Calculated properties

| Crystal | Symmetry | System | Theory | Result | experiment |
|---|---|---|---|---|---|
| N | Cmcm | - | rev-vdW-DF2 | electron band mass 1.99 m₀ | - |
| Mn2Ag2ZnO6 | R-3 | - | MVS | computed energy band gap 1.2 eV | - |
| In4Sc5Ge | P4/mmm | - | PET-OMAD-S (machine-learned potential) | Voigt–Reuss–Hill shear modulus 37.74 GPa; Hill-averaged Young's modulus 96.27 GPa; single-crystal elastic constant C11 115.3 GPa; single-crystal elastic constant C12 40.64 GPa; single-crystal elastic constant C13 54.62 GPa; single-crystal elastic constant C33 114.3 GPa | - |
| brannerite-type ZnV2O6 | C2/m | +1% uniaxial strain along [001] | DFT (PBEsol) | computed energy band gap 2.2 eV | unstrained ZnV2O6 (C2/m): band gap = 2.09 eV (powder, diffuse reflectance) |